Simulation summary

GGA-PBEsol predicts that the (010) Mg₆InBi₅ surface [P1̄, no. 2] (thickness t = 6.5 Å) has a mean nearest-neighbor separation of 2.913 Å, a film thickness measured between the outermost atomic centers of 4.895 Å and a shortest interatomic contact of 2.869 Å. GGA-PBEsol predicts that a neutral vacancy on the In sublattice (site 2 of 2) in In₂NAs [Pmc2₁, no. 26] (relative to the pure elements, supercell of 32 atoms) has a defect formation enthalpy ΔH_f of 2.92 eV. AK13 predicts that C substituting for O (next to 3 Al) in MgAl2O4 [Cmcm] (2.5% C) has a net spin magnetic moment per cell of 1.998 μB and a maximum spin magnetic moment on a single atom of 0.809 μB. optB88-vdW predicts that a neutral Bi-on-P antisite defect in Bi₃PS₃ [P2₁/m, no. 11] (relative to the pure elements, supercell of 28 atoms) (remark: doubtful: it includes the strain energy of another functional's geometry) has a defect formation enthalpy ΔH_f of 0.74 eV. r²SCAN gives a Ti substitutional on Sc in pyrochlore Sc₂Mn₂O₇ (1 in every 8 substituted) a substitutional energy of 2.00 eV. HSE predicts that the (010) Fe₂Pt₃ surface [Fdd2, no. 43] (thickness t = 9.7 Å) (remark: doubtful: the cells may differ in a second way, such as a distortion that only some of them made, so their differences needn't come from the stated change) has an E_vac − E_F of 4.38 eV. HSE predicts that Sc₂ZnN [Cmcm, no. 63] has a calculated bandgap of 0.00 eV. WC gives LiMgH₃ [R3̄, no. 148] (remark: doubtful) a directionally averaged hole effective mass (harmonic mean) of 1.094 m₀. TPSS gives a Pb substitutional on In (site 3 of 4) in In₃N₂P [R3, no. 146] (1 in every 12 substituted) a net spin magnetic moment per cell of 0.953 μB and a maximum spin magnetic moment on a single atom of 0.138 μB. optPBE-vdW gives a Ba substitutional on K in KNaRu₂O₆ [C2/c, no. 15] (1 in every 4 substituted) (remark: not the ground state; doubtful: it includes the strain energy of another functional's geometry) a substitutional energy of -2.33 eV. rev-vdW-DF2 gives Ni₆AuAg₃In₂ [P3m1, no. 156] (remark: doubtful: it includes the strain energy of another functional's geometry) a ΔH_f of 0.09 eV/atom. rev-vdW-DF2 gives the (010) VHf₃NbC₅ surface [Imm2, no. 44] (thickness t = 6.7 Å) an E_vac − E_F of 4.09 eV. As measured, NaMnGe2O6 (C2/c) has an ordered moment of 1.92 μB (for Mn, 3 K, neutron powder diffraction). BLYP predicts that NaMnGe₂O₆ [C2/c, no. 15] has a maximum spin magnetic moment on a single atom of 3.605 μB. optPBE-vdW gives the (110) MgY₂Sc surface [P4/mmm, no. 123] (thickness t = 12.4 Å) a calculated bandgap of 0.00 eV. PET-MAD-S 1.6 (machine-learned potential) gives ScHfP₂ [R3̄m, no. 166] a lowest Γ-point phonon frequency excluding acoustic modes (imaginary reported as negative) of 146.0 cm⁻¹. PET-OMat-S (machine-learned potential) gives Co₄PdPt₄Ni₄ [I4/m, no. 87] a Debye temperature (elastic) of 350.9 K. r²SCAN predicts that a Bi substitutional on Al in purple gold (AuAl₂) (1 in every 32 substituted) has an electronic density of states near the Fermi level (within about 0.4 eV) of 0.303 states/eV per atom. LDA predicts that a Sb substitutional on S in β-GaS [P6₃/mmc, no. 194] (1 in every 16 substituted) has a calculated gap between the highest occupied and lowest unoccupied levels of 0.000 eV. HSE predicts that Sr3Pd7In2 [R-3m] has an electronic density of states near the Fermi level (within about 0.4 eV) of 0.350 states/eV per atom. HSE predicts that the (001) aragonite CaCO₃ surface [Pnma, no. 62] (thickness t = 11.9 Å) has an IP of 6.20 eV. PBEsol+DMFT predicts that NaFeSO₄F [P1̄, no. 2] has a highest long-lived on-site d-electron moment in the paramagnetic (PM) phase of 3.882 μB and a max. d-shell μ_inst of 3.897 μB. r2SCAN+rVV10 gives the (10-10) surface of MgPb3S2Se2 [R-3m] (5.9 Å film) (remark: doubtful: it includes the strain energy of another functional's geometry) a surface energy of 0.58 J/m^2. r2SCAN+SOC predicts that a neutral interstitial H atom in VRuCoSi₃ [R3m, no. 160] (supercell size: 24 atoms) has an electronic density of states near the Fermi level (within about 0.4 eV) of 0.491 states/eV per atom. HSE gives a neutral Y vacancy in Mg3Y3PtCuAl [P3] (27-atom cell, from the pure elements) (remark: doubtful: it includes the strain energy of another functional's geometry) a defect formation enthalpy ΔH_f of 3.04 eV.